DFT results

formula, symmetry, case, method, remark, result, expt.
K2CaC2O6, R-3m, "+3% biaxial strain in the (0001) plane, other dimensions held", DFT (r2SCAN), -, mean nearest-neighbour distance 1.684 Å; shortest K–X distance (X in the first shell) 2.894 Å; longest K–X distance (X = first-shell neighbor) 3.124 Å, -
trigonal HfW₂Mo₃C₆, P3m1, -, MACE-MPA-0 (machine-learned potential), without LO-TO splitting, highest Γ-point phonon frequency 650 cm⁻¹, -
hexagonal indium bismuthide, P6₃mc, -, MACE-MPA-0 (machine-learned potential), -, total-energy difference E − E_Immm 1.58 meV atom⁻¹, -
monoclinic RbFeV₂O₇, P2/c, -, PBE+U, -, a-axis length 8.599 Å; b-axis length 4.992 Å; c lattice constant 7.019 Å; angle between the a and c axes of the conventional cell 101.0 deg, -
cubic cobalt diselenide, Pa-3, "uniaxial [111] strain of +2%, laterally clamped", DFT-PBEsol, -, mean nearest-neighbour distance 2.380 Å; shortest Se–X distance (X in the first shell) 2.374 Å; longest Se–X distance (X = first-shell neighbor) 2.599 Å, -
orthorhombic Ta₂NbC₃, Immm, [100]–[010] shear strain: +5.4%, WC, -, DOS within ~0.2 eV of EF 0.323 states/eV per atom, -
HgBa2Ca2Zn3O8, P4/mmm, +0.8% uniaxial strain along [100], PET-OMAD-S (machine-learned potential), -, strain energy per atom 0.194 meV atom⁻¹; σ_uniaxial (tensile > 0) 0.601 GPa, -
trigonal Se, P3221, at 6 GPa, PBE+D3(BJ), without LO-TO splitting, highest Γ-point phonon frequency 203 cm⁻¹, "Se (chain-structured selenium, P3121) at ambient pressure: highest zone-centre phonon = 236 cm⁻¹ (powder, Raman spectroscopy)"
rhombohedral Zn₂ZrTiO₆, R3, -, rigid-ion Morse (force field), -, Voigt–Reuss–Hill shear modulus 60.58 GPa; isotropic Young's modulus in the Voigt–Reuss–Hill (VRH) scheme 160.6 GPa; single-crystal elastic constant C11 306.6 GPa; single-crystal elastic constant C12 124.4 GPa; single-crystal elastic constant C13 77.45 GPa; single-crystal elastic constant C33 231.3 GPa, -
zinc-blende aluminum phosphide, -, -0.8% uniaxial strain parallel to [110], PET-OMAD-S (machine-learned potential), -, V/N 20 Å³ per atom, -
orthorhombic Ru₄CoNiAl₆, Cmmm, biaxially strained by +1% in the (001) plane, DFT-PBEsol, -, a-axis length 4.156 Å; b-axis length 12.48 Å; c lattice constant 5.932 Å; ρ 7.381 g cm⁻³; mean nearest-neighbour distance 2.528 Å; shortest Ni–X distance (X in the first shell) 2.556 Å, -
tetragonal CsRbCl₂, P4/mmm, -, DFT-PBEsol, -, static k value 9, -
CdNi2Cl6, -, "sheet, on the lattice of MnNi2Cl6", vdW-DF2, -, magnetic moment 0.4 μB/atom, -
trigonal InGa₂NAs₂, P3m1, -, PET-OMAD-S (machine-learned potential), -, Voigt–Reuss–Hill shear modulus 20.86 GPa; isotropic Young's modulus in the Voigt–Reuss–Hill (VRH) scheme 57.12 GPa; single-crystal elastic constant C11 89.64 GPa; single-crystal elastic constant C12 69.18 GPa; single-crystal elastic constant C13 46.11 GPa; single-crystal elastic constant C33 159.9 GPa, -
body-centered cubic iridium, -, -, DFT-PBE, -, V/N 15 Å³ per atom, Ir (Fm-3m): volume = 14.15 Å³/atom (diffraction)
tetragonal TiVO₄, I4₁md, biaxially strained by +1.5% in the (001) plane, DFT-PBEsol, -, a-axis length 6.540 Å; c lattice constant 5.740 Å; ρ 4.404 g cm⁻³; mean nearest-neighbour distance 1.858 Å; shortest O–X distance (X in the first shell) 1.845 Å; longest O–X distance (X = first-shell neighbor) 2.051 Å, -